Simulation summary

formula & symmetry & case & lab value & functional & remark & result \\
\hline
Al4GaInN6 & Cm & - & - & PBE & doubtful: it includes the strain energy of another functional's geometry & formation enthalpy -1.0 eV atom⁻¹ \\
LaNi$_{4}$Cu & P$\bar{6}$m2, no. 187 & uniaxial [0001] strain of +1% & - & PBE & - & density of states within about 0.2 eV of the Fermi energy 0.939 states/eV per atom; spin polarization ratio near the Fermi energy -30.74 %; largest atomic spin magnetic moment 0.157 Bohr magnetons \\
CoNi2Si6 & P-3m1 & -1.2% uniaxial strain along [0001] & - & GFN1-xTB (tight binding) & - & mean atomic volume 14 A^3/atom \\
Ti$_{2}$Mo$_{2}$CN$_{3}$ & P3m1, no. 156 & uniaxial [0001] strain of -1.5% & - & rev-vdW-DF2 & doubtful & density of states within about 0.2 eV of the Fermi energy 0.647 states/eV per atom; spin polarization ratio near the Fermi energy -9.49 %; largest atomic spin magnetic moment 0.354 Bohr magnetons \\
WReS$_{2}$Se$_{2}$ & P3m1, no. 156 & - & - & PBE & - & magnetic moment 0.0 Bohr magnetons per atom \\
ThGa2 & P6/mmm & +0.75% biaxial strain in the (0001) plane & unstrained ThGa2 (P6/mmm): volume = 22.17 Å³/atom (diffraction) & r²SCAN & - & mean atomic volume 22 A^3/atom \\
Au & Fm-3m & - & bulk modulus = 173.2 GPa (fcc, 293 K) & revPBE & - & incompressibility 126 GPa \\
MgCdZn$_{3}$O$_{5}$ & R3m, no. 160 & biaxially strained by +1.5% in the (10$\bar{1}$0) plane & - & SevenNet-l3i5+D3(BJ) (machine-learned potential) & - & energy difference ΔE with respect to the unstrained lattice 3.046 meV atom⁻¹; average in-plane stress (tensile positive) 2.525 GPa \\
lanthanum disilicate & P2$_{1}$/m, no. 11 & - & - & r²SCAN & - & calculated smallest direct gap 5.482 eV \\
TaNb$_{3}$As$_{2}$P$_{2}$ & Cm, no. 8 & biaxially strained by -2% in the (001) plane & - & PET-OMat-S (machine-learned potential) & - & mean atomic volume 17 A^3/atom \\
GeSi5N8 & I-4 & +1.6% biaxial strain in the (001) plane, other dimensions held & - & GFN1-xTB (tight binding) & - & conduction-band effective mass 0.89 m₀ \\
AlBNP & P$\bar{6}$m2, no. 187 & biaxially strained by +0.75% in the (0001) plane & - & LDA & - & calculated E$_{g}$ 0.5 eV \\